Simulation summary

BaIn2SiTe6 (No. 97) was studied in r2SCAN+rVV10, where its E_form equals -0.66 eV/atom. Within DD-r2SCANH with spin-orbit coupling, Na2PtH6 (No. 225) is found to have a calculated bandgap of 5.80 eV. Sm2Bi4O9 (No. 72) (non-spin-polarized) was studied in r2SCAN, where its calculated density equals 8.14 g/cm3. Within r2SCAN, Sr2ScGaO5 (Ima2) is found to have a calculated density of 4.82 g/cm3, a decomposition energy (negative if stable) of -29 meV atom⁻¹ and an E_coh per atom of 5.82 eV/atom. Within r2SCAN+rVV10, a ThPtInGe2(112) slab (No. 107) is found to have a surface formation energy of 0.79 J m⁻². Within r2SCAN, a ThIr2(100) slab (No. 227) is found to have a surface formation energy of 1.71 J m⁻². Within r2SCAN+rVV10, the (001) surface of NpO3F (Immm) is found to have an E_vac − E_VBM (semilocal DFT) of 8.51 eV and an E_vac − E_CBM (semilocal DFT) of 7.23 eV. magnesium-doped AlN with a dopant concentration of 10^17.9 cm⁻³, annealed at 850 °C after growth at 900 °C, an anion share of 1 and a hydrogen partial pressure of 10^0 bar was studied in VASP (PBEsol) (remark: hydrogen from H2 or its compound with the anion, whichever gives it the lower chemical potential), where its acceptor binding energy equals 0.253 eV. Within r2SCAN, WIr2 (No. 63) is found to have an E_form of -0.34 eV/atom. Within r2SCAN, Pd4P (No. 65) is found to have a calculated bandgap of 0.00 eV. PbAl(OH)2F3 (P-1) was studied in DD-r2SCANH with spin-orbit coupling, where its DD-r2SCANH minimum direct gap minus fundamental gap equals 0.18 eV. AcRh (No. 221) was studied in r2SCAN+rVV10, where its total magnetic moment per atom equals 0.00 μB per atom. Within VASP (PBEsol), GaAs:Be (N_Be = 10^16.8 cm⁻³, T_growth = 900 °C, anion share = 0.5) (remark: in holes, at the solubility limit) is found to have a log10 of the doping limit per cubic centimeter of 20.77. Within r2SCAN, RaIr2Si2 (No. 139) is found to have a calculated bandgap of 0.00 eV. AlOF (No. 59) was studied in r2SCAN+rVV10, where its mean atomic volume equals 9.7 Å^3/atom. Within r2SCAN, SrCaHfO4 (No. 91) is found to have a calculated density of 5.62 g/cm3 and an E_coh per atom of 6.54 eV/atom. a Ru2Si(012) slab (No. 62) was studied in r2SCAN, where its surface formation energy equals 2.49 J m⁻². a CsMgPt5Bi2(001) slab (No. 123) (different surface termination) was studied in r2SCAN+rVV10, where its surface formation energy equals 0.59 J m⁻². Within r2SCAN, a FeB-type YNi(110) slab (No. 62) (non-spin-polarized) is found to have a surface formation energy of 1.36 J m⁻². Within r2SCAN+rVV10, InOI (No. 59) is found to have a total magnetic moment per atom of 0.00 μB per atom. La2C2Te (No. 12) (element: C) was studied in r2SCAN, where its average C 1s screening shift equals -1.24 eV. Within r2SCAN, Y3O4Cl (No. 123) is found to have a mean atomic volume of 16.8 Å^3/atom. beta-Li3TaO4 was studied in DD-r2SCANH with spin-orbit coupling, where its calculated bandgap equals 7.58 eV. As measured, Li3TaO4 (C2/c) has a smallest direct gap of 4.85 eV (diffuse reflectance). ZnAl2S4 (No. 227) was studied in r2SCAN, where its E_form equals -1.20 eV/atom. Within r2SCAN+rVV10, LiCe3N3Te2 (No. 160) is found to have a mean atomic volume of 20.0 Å^3/atom. Within r2SCAN, a Hf2Ga3(100) slab (No. 43) is found to have an E_vac − E_F of 3.96 eV. RbRh2As2 (No. 139) was studied in PBE, where its calculated bandgap equals 0.00 eV. CsCuSnF6 (No. 119) was studied in HSE06, where its calculated smallest direct band-gap energy E_g,dir equals 2.85 eV. Li6Sr3Ta2O11 (No. 51) was studied in r2SCAN, where its calculated density equals 5.47 g/cm3, its decomposition energy (negative if stable) equals -9 meV atom⁻¹ and its E_coh per atom equals 5.63 eV/atom. Within VASP (PBEsol, Makov-Payne), a 4-coordinated vacancy neighboring one dopant atom in Sn-doped polar HfO2 for Δμ(O) = −1 eV is found to have a thermal depth of the first trapped electron of 2.33 eV, an E_opt of the first trapped electron of 3.61 eV and a U (correlation energy) of -0.445 eV. Sn in Al44Ga4N48 was studied in HSE (32% exact exchange), where its ΔE vs. unstrained binaries equals 3 meV per cation. Within PBEsol, Ir3Te2Se6 (No. 148) is found to have a total magnetic moment per atom of 0.00 μB per atom.